Simulation summary

Compound	Space group	Case	observed	Functional	Remark	Result
Ti5C3As2	R-3m	-	-	DFT (r2SCAN)	-	G 91 GPa; elastic modulus 236 GPa
GaCrO3	C2/c	-	-	r2SCAN+U	-	net magnetic moment μ 0.00 μB per atom
RhBi7Br8	P2_1/c	(10-1) surface	-	r2SCAN+rVV10	-	surface energy γ 0.21 J/m^2
Zn2MgSe2S	Cmc2_1	(010) surface	-	r2SCAN+rVV10	-	surface energy γ 0.57 J/m^2
tribarium silicate	I4/mcm	-	-	the study of doping limits (r2SCAN, against HSE06's band edges)	-	CBM energy minus n-type Fermi-level pinning energy 0.72 eV; p-type doping limit relative to the valence band maximum 0.56 eV
Zr2ZnAl3	R-3m	(10-14) surface	-	DFT (r2SCAN)	-	surface energy γ 1.94 J/m^2
SnGa2CdAs4	I-42m	-	-	evGW0	-	computed VBM–CBM gap 0.63 eV
bismuth trisulfide	Pnma	N at an interstitial site	-	the study of a defect (r2SCAN+rVV10, against HSE06's band edges)	-	E_form (mid-gap Fermi level, growth conditions favoring the defect) 3.20 eV; ΔE_f of the interstitial (E_F at mid-gap, μ of the pure element) 2.17 eV
ordered BaZr0.75Ti0.25O3	I4mm	-	-	r2SCANh	-	computed E_gap with SO coupling 3.96 eV; calculated density 6.20 g/cm3; ΔE vs. competing phases 10 meV/atom
WSrN3	C2/m	(110) surface	-	DFT (r2SCAN)	-	surface energy γ 0.97 J/m^2
Nb5Se2	I4/mmm	-	-	r2SCAN+D4	-	net magnetic moment μ 0.00 μB per atom
Ni6VGe	P4/mmm	-	-	DFT (r2SCAN)	-	formation energy per atom -0.22 eV per atom
NdCrO3	Pnma	(121) surface	-	r2SCAN+U	4f levels left out	ionisation energy 5.40 eV
Cu6Sn5	C2/c	-	formation enthalpy -77.4 kJ/mol, or -0.07293 eV/atom (η', 298 K)	DFT (r2SCAN)	-	formation energy per atom 0.02 eV per atom
MgZnTi2O6	R3	-	-	G₀W₀@r2SCAN	-	computed minimum direct gap minus fundamental gap from G0W0, excluding exciton binding 0.05 eV
TlPdLa	P-62m	-	volume 24.02 Å³/atom (diffraction)	DFT (r2SCAN)	-	atomic volume 24.6 A^3/atom
CrZr7O16	P1	-	-	DFT (r2SCAN)	-	atomic volume 11.6 A^3/atom
Ga3Sc5	I4/mcm	(310) surface	-	r2SCAN+rVV10	-	WF 3.76 eV
ScBiSe3	Pnma	-	-	hybrid DFT (HSE06)	-	computed VBM–CBM gap 1.73 eV
BiTi	P4/nmm	(001) surface	-	rev-vdW-DF2	-	surface energy γ 0.20 J/m^2
Al3Sr5F19	I4/m	-	-	r2SCAN+U ΔSCF, scaled to measurement	-	estimated E_abs (Ce³⁺, lowest 4f→5d) 4.51 eV
Ta2GaC MAX phase	P63/mmc	-	-	RPBE	−1.02 eV on another face	E_ads(N) from RPBE -2.14 eV
RhMg2Gd	Cmcm	-	-	DFT (r2SCAN)	-	surface energy of the most stable facet and termination 0.82 J/m^2; WF of the most easily formed facet in its most stable termination 3.17 eV
Ga2Ru3La5	I2_13	-	-	DFT (r2SCAN)	-	calculated density 7.78 g/cm3; ΔE vs. competing phases -39 meV/atom; cohesive energy per atom 4.95 eV per atom; N(E_F) 0.69 per eV per atom
CdEu3O	Pm-3m	-	-	DFT (r2SCAN)	-	Wulff shape elongation 1; ECS flatness 1; proportion of the equilibrium particle surface occupied by the dominant facet type 46 %; area-weighted mean surface energy from the Wulff construction 0.674 J/m^2; 5 nm particle formation energy -1.232 eV per atom; degree of sphericity of the equilibrium crystal habit 0.95
AgTbSe2	I4_1md	(100) surface, atoms: as cut, against: GaAs	-	r2SCAN+rVV10	4f levels left out	ionisation potential from a semi-local functional 3.83 eV; semilocal EA 2.87 eV
Nb2TiB4	Immm	-	-	DFT (r2SCAN)	-	bulk elastic modulus 269 GPa
WLa2CaO7	P2_1/c	-	-	r2SCAN+rVV10	-	atomic volume 13.7 A^3/atom
Pt5GdSb	R-3	-	-	DFT (r2SCAN)	the magnetic order is undecided	maximum local magnetic moment 7.03 μB; magnetization 0.63 T; magnitude of the spin polarization at the Fermi level 8 %; energy change from FM to the most stable non-FM ordering 1 meV per magnetic atom
GaPdEr	Pnma	(101) surface	-	RPBE	on (101), next to Er and Pd	dissociative chemisorption energy of O2 with fragments on neighbouring sites at the RPBE level -5.99 eV
MoTeSe	Pnma	-	-	DD-RSH-CAM with spin-orbit coupling	-	computed DD-RSH-CAM minimum direct gap minus fundamental gap 0.10 eV
Ti3Ge2	P4/mbm	-	-	DFT (r2SCAN)	-	G 91 GPa; elastic modulus 224 GPa